DFT results

When Ti2IrCo5 (Amm2) is calculated with LDA, the V/N is 11 A^3/atom.
When BaSrHf2O6 (P4/mmm) (+1.5% biaxial strain in the (110) plane) is calculated with PBEsol, the V/N is 14 A^3/atom.
We ran PET-OMat-S+D3(BJ) (machine-learned potential) on CsRbPb2Br6 (P4/mmm) and found that its V/N is 41 A^3/atom.
When MoTe2 (P21/m) is calculated with rev-vdW-DF2, the V/N is 26 A^3/atom. As measured, MoTe2 (P63/mmc) has a volume of 24.96 Å³/atom (diffraction).
When CoPtAl (P3m1) is calculated with PET-OMat-S (machine-learned potential), the V/N is 14 A^3/atom.
We ran r2SCAN on Cu4Al3 (C2/m) (+1% biaxial strain in the (001) plane) and found that its V/N is 13 A^3/atom.
When CoNi2Si6 (Immm) (at 5 GPa) is calculated with r2SCAN, the V/N is 12 A^3/atom.
We ran PBEsol on MgHfTiO5 (Amm2) (-1.2% uniaxial strain along [001]) and found that its V/N is 12 A^3/atom.
We ran PBE on CdMnSe2 (P3m1) and found that its V/N is 28 A^3/atom.
We ran PBEsol on FeCo3 (Pmmm) and found that its V/N is 11 A^3/atom.
When WO3 (Pm-3m) is calculated with PET-OMAD-S (machine-learned potential), the V/N is 14 A^3/atom. Measurements on WO3 (P21/c) find a volume of 13.22 Å³/atom (diffraction).
When NbMoSe2S2 (P3m1) (P3m1 order with 40% unlike pairs) is calculated with PBE+D3(BJ), the V/N is 19 A^3/atom.
When 4H-GeC (started as P63mc (form 1)) is calculated with SevenNet-0 (machine-learned potential), the V/N is 12 A^3/atom.
We ran PBE on tetragonal GeO2 (-2% biaxial strain in the (001) plane) and found that its V/N is 9 A^3/atom. Measurements on unstrained GeO2 (P42/mnm) find a volume of 9.21 Å³/atom (diffraction).
We ran PET-OMAD-S+D3(BJ) (machine-learned potential) on Al2SeS (P3m1) (at 4.5 GPa) and found that its V/N is 20 A^3/atom.
We ran PET-OMat-S (machine-learned potential) on HgMnSe2 (R3m) and found that its V/N is 28 A^3/atom.
When alpha-Sn (Fd-3m) is calculated with LAK, the V/N is 38 A^3/atom. When it is measured, the volume is 34.19 Å³/atom (diffraction).
We ran PET-MAD-S 1.6 (machine-learned potential) on Mg2Zn3O5 (R3m) (-1.5% biaxial strain in the (11-20) plane) and found that its V/N is 12 A^3/atom.
When Li3InN2 (I41/amd) is calculated with PBE, the V/N is 12 A^3/atom.
When orthorhombic GeS is calculated with LDA, the V/N is 19 A^3/atom. Experimentally, it has a volume of 20.48 Å³/atom (diffraction).
When ZnSiO3 (R32) (+1% biaxial strain in the (0001) plane) is calculated with MACE-MPA-0 (machine-learned potential), the V/N is 9 A^3/atom. Measurements on unstrained ZnSiO3 (C2/c) find a volume of 11.05 Å³/atom (diffraction).
We ran PBEsol on Mg3F2Br4 (I4/mmm) (+1.2% biaxial strain in the (001) plane) and found that its V/N is 26 A^3/atom.
We ran PET-OMat-S (machine-learned potential) on FeCoPtNi (Pmmm) and found that its V/N is 12 A^3/atom.
We ran r2SCAN on rock-salt SnTe (Fm-3m) and found that its V/N is 32 A^3/atom. Experimentally, it has a volume of 31.45 Å³/atom (diffraction).